Compound & Space group & System & Theory & Remark & Result & experiment \\
\hline
monoclinic double perovskite NbInSr₂O₆ & - & - & r2SCAN & - & mean atomic volume 13.4 Å³ per atom & volume 13.36 Å³/atom (diffraction) \\
Sn₆SiO₈ & I-4m2 & Bi_{Sn} defect, 1 in 12 & AM05 & doubtful & M_tot per cell 0.333 μ_B; largest on-site spin moment 0.128 μ_B & - \\